{"compound": "Cd2Al2O5 (411) surface", "space_group": "No. 9", "method": "r²SCAN", "remark": "may be polar", "surface energy [J/m²]": 1.4}
{"compound": "Ba2N", "space_group": "No. 186", "method": "r²SCAN+rVV10", "density [g/cm³]": 4.60, "energy above competing phases [meV/atom]": -22, "cohesive energy [eV/atom]": 3.72, "states at Fermi level [per eV per atom]": 0.63}
{"compound": "CuCdAlS3", "space_group": "No. 8", "method": "r²SCANh", "formation energy [eV per atom]": -0.9}
{"compound": "TaW8", "space_group": "No. 139", "system": "pH: 0", "method": "a Pourbaix diagram (r²SCAN, with tabulated energies of ions and oxides)", "driving force to decompose in water at pH 0 and 0.34 V [eV per atom]": 2.86, "share of its atoms other than O and H that dissolve or leave as gas at pH 0 and 0.34 V [%]": 0.00, "volume of the solids with oxygen that it turns into at pH 0 and 0.34 V, over its own": 3.3}
{"compound": "AgAlTe2", "space_group": "No. 122", "method": "HSE06 with spin-orbit coupling", "calculated band gap [eV]": 1.9, "experiment": "band gap = 2.3 eV"}
{"compound": "ReOs3Ir3", "space_group": "R3m", "method": "r²SCAN", "density [g/cm³]": 22.28, "energy above competing phases [meV/atom]": 55, "cohesive energy [eV/atom]": 7.67, "states at Fermi level [per eV per atom]": 0.63}
{"compound": "GdVO4", "space_group": "I41/amd", "method": "r²SCAN", "largest atomic moment [μB]": 6.88, "magnetisation [T]": 0.00, "lead of parallel spins over the best other order [meV per magnetic atom]": -1}
{"compound": "NbGa3", "space_group": "I4/mmm", "system": "(112) surface", "method": "the study of adsorption in HSE06 (starting from r²SCAN+rVV10's structures)", "adsorption energy of H by HSE06 [eV]": -0.32}
{"compound": "VO(AsO4)", "space_group": "No. 9", "system": "(101) facet", "method": "r²SCAN+rVV10", "remark": "may be polar", "surface energy [J/m²]": 0.9}
{"compound": "Na4Ag2MnCl8", "space_group": "No. 139", "method": "r²SCAN+rVV10", "density [g/cm³]": 3.21, "energy above competing phases [meV/atom]": 5, "cohesive energy [eV/atom]": 3.31}
{"compound": "As4O6", "space_group": "No. 217", "method": "r²SCAN+rVV10", "magnetic moment [μB per atom]": 0.0}
{"compound": "Al8Si3C9", "space_group": "No. 148", "method": "HSE", "calculated band gap [eV]": 1.8}
{"compound": "LiCaB9", "space_group": "P4/mmm", "method": "r²SCAN", "electronic permittivity by r2SCAN": 7.27}
{"compound": "Th3P4 (411) surface", "space_group": "No. 220", "method": "r²SCAN", "remark": "may be polar", "surface energy [J/m²]": 1.4}
{"compound": "Tl2MgS2", "space_group": "No. 72", "method": "HSE", "calculated least direct gap [eV]": 2.08}
{"compound": "AgGaSi3H2Br3", "space_group": "No. 2", "method": "r²SCAN", "holes' distance to the next band at their edge [eV]": 0.02, "holes' least distance to the next band, among the states near their edge [eV]": 0.01, "distance from the holes' edge to the other spin's [eV]": 0.00}
{"compound": "HoVO4", "space_group": "No. 88", "method": "r²SCAN", "bulk modulus [GPa]": 164, "experiment": "bulk modulus = 160 GPa (powder, high-pressure XRD in argon)"}
{"compound": "double perovskite Ba2DySbO6", "method": "r²SCAN", "volume [Å³ per atom]": 15, "experiment": "volume = 14.98 Å³/atom (diffraction)"}
{"compound": "Mo3NiPt2", "space_group": "No. 11", "method": "r²SCAN", "density [g/cm³]": 14.12, "energy above competing phases [meV/atom]": 17, "cohesive energy [eV/atom]": 5.69, "states at Fermi level [per eV per atom]": 0.76}
{"compound": "NiIn6Hf(BO3)8", "space_group": "No. 148", "method": "r²SCAN", "remark": "the magnetic order is undecided", "magnetic moment [μB per atom]": 0.1}
{"compound": "Co2Zn11 (310) surface", "space_group": "No. 217", "method": "r²SCAN", "surface energy [J/m²]": 1.4}
{"compound": "ZnIn2SnN4", "space_group": "No. 31", "method": "HSE", "calculated band gap [eV]": 1.0}
{"compound": "Ag10Tc(PO4)4F", "space_group": "No. 82", "method": "r²SCAN", "volume [Å³ per atom]": 14}
{"compound": "V3S4", "space_group": "No. 12", "method": "r²SCAN", "formation energy [eV per atom]": -1.3}